{"formula": "orthorhombic Li₂Ge₂S₅", "sg": "Pmm2, No. 25", "xc": "HSE", "theoretical band gap [eV]": 2.2}
{"formula": "W4PCl11", "sg": "C2/m", "xc": "r²SCAN+U+rVV10", "theoretical band gap [eV]": 1.8}
{"formula": "trigonal La₆AgIn₃Se₁₄", "sg": "P3, No. 143", "xc": "HSE", "theoretical band gap [eV]": 2.3}
{"formula": "rhombohedral Ti₃Nb₃Sb₂", "sg": "R32, No. 155", "xc": "r²SCAN+rVV10", "theoretical band gap [eV]": 0.0}
{"formula": "orthorhombic NaZnMoO₄(OH)", "sg": "Pnma, No. 62", "xc": "HSE", "theoretical band gap [eV]": 4.6}
{"formula": "Fr2GeO3", "sg": "C2/m", "xc": "r²SCAN", "theoretical band gap [eV]": 3.6}
{"formula": "CaPo", "sg": "Fm-3m", "xc": "HSE", "theoretical band gap [eV]": 2.1}
{"formula": "MgAs2Te4", "sg": "R-3m", "xc": "HSE06+D3", "theoretical band gap [eV]": 0.7}
{"formula": "tolovkite (IrSbS)", "sg": "P213", "xc": "HSE", "theoretical band gap [eV]": 2.2}
{"formula": "tetragonal Ti₂VO₆", "sg": "P4₂/mnm, No. 136", "xc": "r²SCAN+rVV10", "theoretical band gap [eV]": 0.7}
{"formula": "tetragonal CdZnSe₂", "sg": "I4̄2d, No. 122", "experiment": "CdZnSe2 (alloy, F-43m): band gap 2.1 eV (experimental value quoted from Adachi's 2009 compilation)", "xc": "HSE", "theoretical band gap [eV]": 1.9}
{"formula": "tetragonal CaTa₂O₆ (calcium metatantalate)", "sg": "P4₂/mnm, No. 136", "experiment": "CaTa2O6 (phase not stated): band gap 4.0 eV", "xc": "DD-r²SCANH with spin-orbit coupling", "theoretical band gap [eV]": 4.9}